Simulation summary

crystal & space group & theory & remark & result & experiment \\
\hline
Au1 Sc1 Sr1 Te3 & Cmcm, #63 & r2SCAN+rVV10 & - & 5p-projected electron count per Te site in the occupied bands 4.8; mean energy of the filled tellurium 5p states measured from the valence band edge -3.03 eV & - \\
B1 K1 O8 P2 Zn1 & C2/c, #15 & r2SCAN + SOC & - & valence-band spin splitting 0.00 meV; valence-band spin-splitting coefficient α 0.00 eV Å; conduction-band spin splitting 0.00 meV; linear spin-splitting coefficient of the conduction band 0.00 eV Å & - \\
Ag3 Br2 F6 Fe1 & C2, #5 & DFT-HSE06 & - & calculated energy gap for one spin direction 4.17 eV & - \\
C5H6N4O4 & P21/c & r2SCAN+rVV10 & - & average volume per atom 9.5 Å³ per atom & volume 10.26 Å³/atom (200 K, diffraction) \\
Mo2 V3 W3 & Immm, #71 & DFT-r2SCAN & - & calculated band gap 0.00 eV & - \\
O1 P1 Sc2 & R$\bar{3}$m, #166 & DFT-r2SCAN & - & shear modulus G 77.0 GPa; Young's modulus E 193 GPa; Poisson's coefficient ν 0.25; mass density 3.88 g/cm3; bulk modulus of elasticity 130 GPa; universal anisotropy index A^U 0.30 & - \\
Co9 Eu1 Si2 & I4$_{1}$/amd, #141 & DFT-r2SCAN & - & Eu 5d contribution to N(E$_{F}$) in states per eV per Eu atom 0.42; Eu 4f contribution to N(E$_{F}$) in states per eV per Eu atom 1.34; Co 3d contribution to N(E$_{F}$) in states per eV per Co atom 0.79; Si 3p contribution to N(E$_{F}$) in states per eV per Si atom 0.36 & - \\
Ba2VF6 & P21/c & r2SCAN+U & - & elastic tensor component C$_{46}$ 2.5 GPa & - \\
Ce3Mn2P2N3 & I4/mmm & DFT-r2SCAN & - & saturation magnetization 0.088 T; spin polarization at E$_{F}$ -79 % & - \\
SmBi2O4Br & P4/mmm & DFT-r2SCAN & - & Bi-site V$_{zz}$ -21.1 ×10²¹ V/m²; Bi-site field-gradient asymmetry parameter 0.00; magnitude of e²qQ/h at the Bi site 215 MHz; highest Bi NQR frequency 35.9 MHz; O-site V$_{zz}$ 7.13 ×10²¹ V/m²; O-site field-gradient asymmetry parameter 0.88 & - \\
C$_{18}$H$_{8}$CuF$_{4}$N$_{2}$O$_{4}$ & P$\bar{1}$, #2 & r2SCAN+rVV10 & - & magnetic moment 0.03 μ_B/atom & - \\
La2TiPd3Sb4 & P-4m2 & DFT-r2SCAN & - & resistivity–mean free path product along the worst axis 126 ×10⁻¹⁶ Ω m²; spin polarization of the current -50 % & - \\
Fe1 Ga2 Ir2 Mg1 Ti2 & P$\bar{4}$m2, #115 & DFT-r2SCAN & - & 3d-projected electron count per Ti site in the occupied bands 3.0; band center ε_3d − E$_{F}$ of occupied Ti states -2.24 eV; 3d-projected electron count per Fe site in the occupied bands 6.8; band center ε_3d − E$_{F}$ of occupied Fe states -2.28 eV; 5d-projected electron count per Ir site in the occupied bands 8.1; band center ε_5d − E$_{F}$ of occupied Ir states -3.28 eV & - \\
Rh1 Sc1 Zn4 & F$\bar{4}$3m, #216 & DFT-r2SCAN & - & K/μ 1.56; longitudinal wave speed c$_{L}$ 5.59 km/s; transverse speed of sound 3.28 km/s; Debye-averaged speed of sound 3.64 km/s; θ$_{Debye}$ 446 K; lower limit of lattice thermal conductivity 1.1 W m⁻¹ K⁻¹ & - \\
Cd1 Cu1 F6 Rb2 & Cmmm, #65 & r2SCAN+U & - & magnetic moment 0.00 μ_B/atom & - \\
Sc2Rh5InB2 & P4/mbm & DFT-r2SCAN & - & Sc 3d contribution to N(E$_{F}$) in states per eV per Sc atom 0.28; Rh 4d contribution to N(E$_{F}$) in states per eV per Rh atom 0.23; In 5s contribution to N(E$_{F}$) in states per eV per In atom 0.011; In 5p contribution to N(E$_{F}$) in states per eV per In atom 0.16; B 2p contribution to N(E$_{F}$) in states per eV per B atom 0.14 & - \\
O8 Re2 Sr1 & P$\bar{3}$m1, #164 & r2SCAN + SOC & - & valence-band spin splitting 0.00 meV; valence-band spin-splitting coefficient α 0.00 eV Å; conduction-band spin splitting 0.00 meV; linear spin-splitting coefficient of the conduction band 0.00 eV Å & - \\
Ca1 O13 P3 V3 & P2$_{1}$, #4 & r2SCAN+U & - & calculated band gap 0.86 eV & - \\
Ca6Pt2In & Immm & DFT-r2SCAN & - & magnetic moment 0.07 μ_B/atom & - \\
Zr2IrAl8 & P4/mmm & DFT-r2SCAN & - & avg. Bader charge (Zr) 0.92 e; avg. Bader charge (Ir) -5.18 e; avg. Bader charge (Al) 0.42 e & - \\
Ag1 Al2 Ga5 & P1, #1 & DFT-r2SCAN & metallic, and in good metals electrons carry most of the heat & K/μ 3.14; longitudinal wave speed c$_{L}$ 4.06 km/s; transverse speed of sound 1.92 km/s; Debye-averaged speed of sound 2.16 km/s; θ$_{Debye}$ 247 K; lower limit of lattice thermal conductivity 0.65 W m⁻¹ K⁻¹ & - \\
Ag3 F8 Fe1 & P1, #1 & DFT-HSE06 & - & maximum absolute site-projected moment within Fe spheres 4.06 μB; maximum absolute site-projected moment within Ag spheres 0.62 μB; maximum absolute site-projected moment within F spheres 0.18 μB & - \\
Zr3FeCo8 & R3m & DFT-r2SCAN & - & bulk elastic modulus 173 GPa & - \\
Au2 Ba1 S1 Se3 Si1 & P1, #1 & r2SCAN+rVV10 & - & Ba-site V$_{zz}$ -7.09 ×10²¹ V/m²; Ba-site field-gradient asymmetry parameter 0.71; magnitude of e²qQ/h at the Ba site 40.5 MHz; highest Ba NQR frequency 21.9 MHz; Si-site V$_{zz}$ -0.69 ×10²¹ V/m²; Si-site field-gradient asymmetry parameter 0.36 & - \\